## BaCu2O4 (Fmmm, orthorhombic)
HSE06+D3 results
formation energy: -1.22 eV atom⁻¹

## MgHg2CdS4 (I-42m)
r2SCAN+rVV10 results
formation energy: -0.70 eV atom⁻¹

## LiRhCuSb (P4/nmm, tetragonal)
PBEsol results
formation energy: -0.32 eV atom⁻¹

## LiSr4Mg7ON7 (P3m1, trigonal)
r2SCAN results
formation energy: -1.02 eV atom⁻¹

## LiHf3S6 (P-3m1, trigonal)
r2SCAN+rVV10 results
formation energy: -1.77 eV atom⁻¹

## PtSnSe3 (Pnma)
r2SCAN+rVV10 results
formation energy: -0.42 eV atom⁻¹

## YCrS3 (Pnma, orthorhombic)
r2SCAN results
formation energy: -1.70 eV atom⁻¹

## LaMn2NTe2 (Pmmn)
r2SCAN results
formation energy: -1.11 eV atom⁻¹

## Ti3BeB5 (Cmcm, orthorhombic)
r2SCAN results
formation energy: -0.87 eV atom⁻¹

## Na2Pd3PtSe6 (P-3m1)
r2SCAN+rVV10 results
formation energy: -0.62 eV atom⁻¹

## BaNi2F6 (P-31m, trigonal)
r2SCAN+U results
formation energy: -2.93 eV atom⁻¹

## Be3InPS3 (R3m, rhombohedral)
r2SCAN+rVV10 results
formation energy: -0.84 eV atom⁻¹

## Cu2MgTiO4 (P2/m, monoclinic)
r2SCAN+U results
formation energy: -2.22 eV atom⁻¹

## NaLiMnTe2 (P3m1)
r2SCAN+rVV10 results
formation energy: -0.94 eV atom⁻¹

## Y2SnSiTe6 (Cmc21, orthorhombic)
r2SCAN+rVV10 results
formation energy: -0.89 eV atom⁻¹

## stetindite (CeSiO4)
HSE06 results
formation energy: -3.18 eV atom⁻¹
observed: formation enthalpy = -1972 kJ/mol (powder, 298 K, oxide melt solution calorimetry)

## La6Mg23Si (Fm-3m, cubic)
r2SCAN results
formation energy: -0.18 eV atom⁻¹

## Sc2C (P-3m1)
rev-vdW-DF2 results
formation energy: -0.49 eV atom⁻¹

## ZnSnO2 (P42/m, tetragonal)
r2SCAN+rVV10 results
formation energy: -1.37 eV atom⁻¹

## Bi2As2O5S (P-1, triclinic)
r2SCAN+D4 results
formation energy: -1.17 eV atom⁻¹

## Be3GeP2S2 (P-4m2)
r2SCAN results
formation energy: -0.75 eV atom⁻¹

## Mg3BN3 (P63/mmc, hexagonal)
HSE06 results
formation energy: -0.90 eV atom⁻¹

## LiAl (Pmma, orthorhombic)
r2SCAN results
formation energy: -0.14 eV atom⁻¹
observed: LiAl (Fd-3m): formation enthalpy = -48.1 kJ/mol (298 K)

## TiNbO3N (P21)
r2SCAN results
formation energy: -2.60 eV atom⁻¹